Within HSE06, Mg2AuInSe4 (space group Cm, No. 8) is found to have a calculated lowest direct bandgap of 0.759 eV.
ZrSnPtS6 (space group P3m1) (+1.5% shear strain between [11-20] and [1-100]) was studied in rVV10, where its calculated lowest direct bandgap equals 1.149 eV.
SrCaSb (space group I4/mmm, No. 139) (at 4 GPa) was studied in HSE06, where its calculated lowest direct bandgap equals 0.558 eV.
Mg2GaBiO6 (space group R3) was studied in PBEsol, where its calculated lowest direct bandgap equals 1.473 eV.
In7AlP8 (space group F-43m) (on the lattice of In7AlAs8) was studied in HSE06, where its calculated lowest direct bandgap equals 1.052 eV.
Hg2Zn4S3Se3 (space group P3m1, No. 156) was studied in WC, where its calculated lowest direct bandgap equals 0.370 eV.
MgZn3O4 (space group P-4m2, No. 115) was studied in HSE06, where its calculated lowest direct bandgap equals 2.931 eV. As measured, Mg0.25Zn0.75O (alloy, wurtzite, P63mc) has a band gap of 3.8 eV (film, 300 K, optical absorption).
Within DD-r2SCANH, IBr (iodine monobromide) (space group P21/c, No. 14) (at 1 GPa) is found to have a calculated lowest direct bandgap of 2.099 eV.
Within HSE06, Ca2LaTaO6 (space group C2/m, No. 12) is found to have a calculated lowest direct bandgap of 5.161 eV.
Within HSE06@PBE, MgGeN2 (space group R-3m) (+1% uniaxial strain along [11-20], other dimensions held) is found to have a calculated lowest direct bandgap of 4.024 eV. Measurements on MgGeN2 (Pna21) find a band gap of 4.28 eV (film, optical transmittance).
Cd6S4SeTe (space group P3m1, No. 156) was studied in MS-PBEl, where its calculated lowest direct bandgap equals 0.178 eV.
Within r²SCAN, As3PS6 (space group Pm, No. 6) is found to have a calculated lowest direct bandgap of 0.841 eV.
SrCaBi4O8 (space group Cm, No. 8) (+2.4% biaxial strain in the (100) plane) was studied in r2SCAN+D4, where its calculated lowest direct bandgap equals 3.196 eV.
Within HSE06, Ca3CdO4 (space group Pmmm, No. 47) (-1.5% biaxial strain in the (001) plane) is found to have a calculated lowest direct bandgap of 4.301 eV.
MgSiO3 (space group R3c) (at 3 GPa) was studied in M06, where its calculated lowest direct bandgap equals 8.757 eV. Measurements on MgSiO3 (enstatite, Pbca) at ambient pressure find a band gap of 8.8 eV (300 K, normal-incidence specular reflectance).
CsCa4As3 (space group P4/mmm, No. 123) was studied in HSE06, where its calculated lowest direct bandgap equals 1.413 eV.
Ge3Sn2Se4Te (space group R3m) was studied in vdW-DF3-opt2, where its calculated lowest direct bandgap equals 0.444 eV.
Within LDA, wurtzite magnesium telluride is found to have a calculated lowest direct bandgap of 2.127 eV. When MgTe (P63mc) is measured, the band gap is 3.49 eV (β, wurtzite, direct).
Within DSH, BaMg2O3 (space group Immm, No. 71) (at 2 GPa) is found to have a calculated lowest direct bandgap of 6.375 eV.
Within HSE06, MgCN2 (magnesium cyanamide) (space group R-3m, No. 166) (-2.4% uniaxial strain along [11-20]) is found to have a calculated lowest direct bandgap of 5.926 eV, an elastic strain energy of 2.835 meV atom⁻¹ and a uniaxial stress σ (positive in tension) of -3.397 GPa.
Within DD-PBE0, moissanite-6H (silicon carbide) is found to have a calculated lowest direct bandgap of 4.086 eV. As measured, SiC (3C, F-43m) has a smallest direct gap of 6.0 eV (298 K).
BaZnOTe (space group P63mc, No. 186) was studied in DD-r2SCANH+SOC, where its calculated lowest direct bandgap equals 3.294 eV.
CdLa2SiO6 (space group R-3, No. 148) was studied in HSE06, where its calculated lowest direct bandgap equals 5.840 eV.
tetragonal PTO (+1.2% shear strain between [100] and [001]) was studied in r²SCAN, where its calculated lowest direct bandgap equals 2.925 eV.